DFT results

Pb6S5Te (space group P2/m), (110) surface, 3.7 Å film / DFT-PBEsol / ionization potential 4.27 eV
Al8 Au4 Ca1 Si1 (space group P4mm) / DFT-r2SCAN / lattice constant a 4.219 Å / lattice constant c 14.56 Å
Bi3AsTe3 (space group P21/m), (010) surface, 8.6 Å film / DFT (LDA) / ionization potential 4.82 eV
Bi1 Nb2 O8 Y1 (space group I-4) / DFT-HSE06 / energy of mixing from BiNbO4 and YNbO4 in the I41/a structure 4.113 meV/atom
TiTa2W8, (001) film, about 14 Å thick (on the ordered crystal's own axes) / WC / density of states within about 0.2 eV of the Fermi level 0.768 states/eV per atom
Fe13Ir3 (space group P4/mmm), neutral Ir vacancy (site 2 of 3), 32-atom cell / r2SCAN+rVV10 / density of states within about 0.4 eV of the Fermi level 0.605 states/eV per atom / spin polarisation near the Fermi level -44.59 % / net spin moment of the cell 77.07 μB / largest spin moment on one atom 3.078 μB
Al2 Cu4 Ti3 (space group P-3m1) / SevenNet-l3i5 (machine-learned potential) / shear modulus (Hill average) 35.96 GPa / Young's modulus (Hill average) 98.81 GPa / elastic constant C11 189.9 GPa / elastic constant C12 106.1 GPa / elastic constant C13 87.53 GPa / elastic constant C33 233.6 GPa
Sc2CoRuC4 (space group P-4m2) / SevenNet-0 (machine-learned potential) / energy of mixing from ScRuC2 and ScCoC2 in the P4/nmm structure -3.764 meV/atom
Mg2NF (space group I41/amd), (001) surface, 5.0 Å film / MS-B86bl / surface energy 0.81 J/m2
ScRuSi (space group P-62m), (10-10) surface, 17.8 Å film / DFT-r2SCAN / mean distance to the nearest neighbour 2.540 Å / distance between the film's outermost nuclei 16.55 Å / shortest distance between two atoms 2.378 Å
Ge1 Pd2 Si1 (space group P21) / BLYP / density of states within about 0.2 eV of the Fermi level 0.286 states/eV per atom
Cd1 Cu2 S4 Si1 (space group Pmn21), Si-site Sb, 1 in 4 / r2SCAN+D3(BJ) / net spin moment of the cell 1 μB / largest spin moment on one atom 0.181 μB
TaNbWRu (space group F-43m), (110) surface, 6.7 Å film / r2SCAN+SOC / theoretical band gap 0.00 eV
Al1 C2 Fe2 Ga1 La4 (space group I4/mmm) / r2SCAN+rVV10 / volume 21.7 Å³/atom
Al1 Mg6 Zn1 (space group P3m1) / DFT-PBEsol / density of states within about 0.4 eV of the Fermi level 0.398 states/eV per atom
As3 Ga4 P1 (space group P3m1), neutral P on the Ga site (site 6 of 8), 48-atom cell, from the pure elements / BEEF-vdW (remark: doubtful: it includes the strain energy of another functional's geometry) / formation energy 2.47 eV
tungsten diselenide, W-site Sc in a sheet, 25% Sc / DFT (LDA) / work function 5.52 eV
Cr3 Cu2 S8 Sb1 (space group R-3m), Cu-site Zn, 1 in 4 / DFT-PBEsol / density of states within about 0.4 eV of the Fermi level 0.305 states/eV per atom / spin polarisation near the Fermi level 50.81 % / net spin moment of the cell 16.39 μB / largest spin moment on one atom 2.604 μB
S2 Se4 Sn2 Ti1 (space group C2/m) / r2SCAN+D3(BJ) / formation energy -0.73 eV/atom
Ti2Pt3 (space group Cmcm), (001) surface, 9.2 Å film / DFT-r2SCAN / theoretical band gap 0.00 eV
Ga1 N8 Sc6 Y1 (space group Pmm2), N-site As (site 4 of 8), 1 in 16 / DFT-PBEsol / substitution energy 4.60 eV
Al5 N6 Sc1 (space group P3m1) / DFT-HSE06 / theoretical widest gap near the Fermi level 4.348 eV / theoretical gap between filled and empty levels 4.348 eV
Cd3O2S (space group Cc), (010) surface, 11.3 Å film / HSEsol / electron affinity 5.02 eV
O3 Sn1 Ti1, two-dimensional crystal / TM / theoretical widest gap near the Fermi level 2.283 eV / theoretical gap between filled and empty levels 2.283 eV
γ-InSe (space group R3m), sheet, 2 layers / GW (G0W0 from r2SCAN) / theoretical band gap 2.30 eV [expt.: InSe (R3m): band gap 1.67 eV (nanostructure, 3 layers, 300 K, Photoluminescence)]
Ge3 La1 Ru1 (space group I4mm), neutral Ge vacancy (6-fold site), 25-atom cell, from the pure elements / DFT-HSE06 (remark: doubtful: it includes the strain energy of another functional's geometry) / formation energy 2.74 eV
PrCrO4 (space group I41/amd), (100) surface, 3.6 Å film / PET-OMat-S (machine-learned potential) / surface energy 0.53 J/m2
Al2 Ge1 La2 (space group Cmcm), neutral Al vacancy (next to 1 Al and 2 Ge), 30-atom cell, from the pure elements / MACE-MPA-0 (machine-learned potential) / formation energy 1.44 eV
Ag1 Au5 Ga1 (space group P4/mmm), Ga-site Al, 1 in 4 / DFT-r2SCAN / substitution energy -0.60 eV
B20 cobalt monosilicide (space group P213), Co-site vanadium, 1 in 16 / MS-PBEl (remark: doubtful: the moment doesn't fit the electron count, so bands are partly filled on this k-mesh) / net spin moment of the cell 3.4 μB / largest spin moment on one atom 1.302 μB
Mo2 S7 Se3 W3 (space group Cm), S-site N (site 5 of 7), 1 in 14 / rVV10 (remark: doubtful) / substitution energy 1.54 eV
Ca2 Ga1 Pt2 (space group P-1), Ga-site Al, 1 in 6 / PET-OMAD-S (machine-learned potential) / substitution energy -0.16 eV